{"formula": "mercury zinc sulfide (HgZnS₂)", "sg": "P6₃mc", "xc": "PBEsol", "θD from the mean sound velocity [K]": 228.3}
{"formula": "Al₅P₄As", "sg": "Imm2", "xc": "GFN1-xTB (tight binding)", "θD from the mean sound velocity [K]": 448.5}
{"formula": "zirconium silicate (ZrSiO₄)", "sg": "Cmmm", "xc": "PBE", "θD from the mean sound velocity [K]": 758.4, "measured": "ZrSiO4 (zircon, metamict): Debye temperature = 607.5 K (single crystal, 298 K, from elastic constants, metamict (radiation-damaged), another sample, Hill average, ultrasonic pulse)"}
{"formula": "CuGaS2", "sg": "P4/mmm", "xc": "PBE+D3(BJ)", "θD from the mean sound velocity [K]": 411.6, "measured": "CuGaS2 (I-42d): Debye temperature = 356 K (limit T to 0 K)"}
{"formula": "intermetallic ZrAg", "sg": "R-3m", "xc": "PET-OMat-S (machine-learned potential)", "θD from the mean sound velocity [K]": 182.2}
{"formula": "Mg3ZnO4", "sg": "Cmmm", "xc": "MACE-MPA-0 (machine-learned potential)", "θD from the mean sound velocity [K]": 730.2}
{"formula": "B₂AsSb", "sg": "P-4m2", "xc": "PBEsol", "θD from the mean sound velocity [K]": 548.9}
{"formula": "LiNbO3-type MgTiO3", "sg": "R3c", "xc": "PBE", "θD from the mean sound velocity [K]": 682.5, "measured": "MgTiO3 (R-3): Debye temperature = 687 K (from elastic constants, from the density and sound velocities measured by Liebermann)"}
{"formula": "zirconium hafnium nitride (ZrHfN₂)", "sg": "P4/mmm", "xc": "PBEsol", "θD from the mean sound velocity [K]": 576.0}
{"formula": "MgZn₂SeTe₂", "sg": "P3m1", "xc": "PBE", "θD from the mean sound velocity [K]": 217.2}
{"formula": "barium lead hafnium oxide (BaPbHf₂O₆)", "sg": "Pmm2", "xc": "PBEsol", "θD from the mean sound velocity [K]": 414.3}
{"formula": "SbTaO₄", "sg": "Pmn2₁", "xc": "PBEsol", "θD from the mean sound velocity [K]": 356.8}